Calculated properties

Crystal	Symmetry	Case	Method	Remark	Result	experiment
Ba1 Cu1 Ga1 P2	I-4m2, no. 119	+0.5% [100] uniaxial strain	SevenNet-0 (machine-learned potential)	-	cell volume per atom 21.0 Å3/atom	-
In1 Ni1 Sn1	F-43m, no. 216	-	PBEsol	without LO-TO splitting	highest phonon wavenumber at q = 0 (without LO–TO splitting) 181 cm-1	-
CrTiCN	Cm	+1.2% shear strain between [001] and [010]	PBEsol	-	D(E) averaged from about 0.4 eV below to about 0.4 eV above E<sub>F</sub> 0.401 states/eV per atom; highest spin moment of any atom 1.718 μB; energy difference ΔE with respect to the unstrained lattice 0.795 meV per atom; τ<sub>shear</sub> 2.381 GPa	-
GeS	-	sheet, -1.2% biaxial strain in its plane	PBE	-	calculated direct band gap 1.805 eV	-
Al3AsSb2	P3m1	+1.5% biaxial strain in the (11-20) plane	LDA	-	cell volume per atom 26.9 Å3/atom	-
Se	P3121	-1.5% biaxial strain in the (0001) plane	PBE+D3(BJ)	-	cell volume per atom 24.0 Å3/atom	unstrained Se (P3121): volume = 27.26 Å³/atom (diffraction)
Co2 O3 S3 Y2	P-4m2, no. 115	-	PBEsol	-	density 5.019 g/cm³; mean nearest-neighbour distance 2.123 Å; lattice constant a 3.604 Å; unit-cell parameter c 11.21 Å; mean distance d<sub>avg</sub> of the 5 nearest atoms from the Co site 2.010 Å	-
C1 Hf1 N1 V1	P3m1, no. 156	-	LAK	doubtful: it includes the strain energy of another functional's geometry	formation enthalpy -0.94 eV atom⁻¹	-
Ge2 In2 S1 Te4	Cm, no. 8	-	PBEsol	-	cell volume per atom 27.2 Å3/atom	-
Al2 N3 Sc1	P6<sub>3</sub>mc, no. 186	under +1.12% shear between [1-100] and [11-20]	r2SCAN	-	calculated direct band gap 3.615 eV	-
Cd2 O1 S1	P4/mmm, no. 123	+1% (110) biaxial strain	r2SCAN	-	lattice constant a 3.652 Å; unit-cell parameter c 5.084 Å; density 6.683 g/cm³; mean nearest-neighbour distance 2.542 Å; min. O–1NN distance 2.542 Å; longest O–X distance (X = first-shell neighbor) 2.607 Å	-
As2Te2S	R3m	-	SevenNet-l3i5+D3(BJ) (machine-learned potential)	-	formation enthalpy -0.05 eV atom⁻¹	-
Mo4S6TeSe	-	sheet, -1.5% biaxial strain in its plane	PBEsol	doubtful	ionization energy 5.97 eV	-
ordered MgS<sub>0.4</sub>Se<sub>0.4</sub>Te<sub>0.2</sub>	R3m, no. 160	-	RPBE	-	calculated direct band gap 1.454 eV	-
Ge3N4	I-43d	-	HSE06@PBE	-	calculated band gap E<sub>g</sub> 2.98 eV	-
S5 Se5 Sn3 Ti2	P3m1, no. 156	+1.5% (0001) biaxial strain	PBE+D3(BJ)	-	out-of-plane strain ε<sub>⊥</sub> for the (0001) orientation -1.143 %	-